Benchmark for Ba5Er2Al2ZrO13 (P63/mmc)

Volume. Calculations give 16.61 Å³/atom with r2SCAN. In the lab it is 16.42 Å³/atom (diffraction).